## orthorhombic TiV₂Mo (space group Immm)
r2SCAN+rVV10 results
shear modulus: 66 GPa
Young's modulus: 174 GPa

## rhombohedral YHfN₂ (space group R3̄m)
r2SCAN results
shear modulus: 158 GPa
Young's modulus: 382 GPa

## (0 1 3) orthorhombic MgPdAl surface (space group Imma)
r2SCAN results
surface energy: 1.4 J/m2

## tetragonal Nb₈W (space group I4/mmm)
r2SCAN results
volume: 18 Å³/atom

## (112̄8) hexagonal YPtAs surface (space group P6₃/mmc)
r2SCAN results
work function: 3.9 eV

## monoclinic CsC₂N₅ (space group C2/c)
r2SCAN results
elongation of the equilibrium shape: 1.39
flatness of the equilibrium shape: 1.73
share of the equilibrium shape on its main form of face: 28 %
mean surface energy of the equilibrium shape: 0.11 J/m²
formation energy of a 5 nm particle: 0.071 eV per atom
sphericity of the equilibrium shape: 0.83

## NaSrYWO6 (space group F-43m), (100) surface
r2SCAN results
ionization energy: 5.0 eV

## hexagonal CaAl₂O₄ (monocalcium aluminate) (space group P6₃22)
r2SCAN+rVV10 results
volume: 13 Å³/atom
measured: CaAl2O4 (P21/c): volume = 12.73 Å³/atom (diffraction)

## orthorhombic Ni₃Si₂ (space group Cmcm), Fᵢ
r2SCAN results
volume that one added F atom takes up: 14.9 Å³
change of the cell's net moment with one F atom added: 0.00 μB

## Bi3AsSe3 (space group R3m)
r2SCAN results
bulk modulus: 30 GPa

## triclinic CsSbSe₂ (space group P1̄)
a fit to the RPA's screening (on r2SCAN's bands) results
inverse range of the screening: 1.14 Å⁻¹

## (0 1 0) orthorhombic Hf₃CuGa₃ surface (space group Cmcm)
r2SCAN results
surface energy: 1.9 J/m2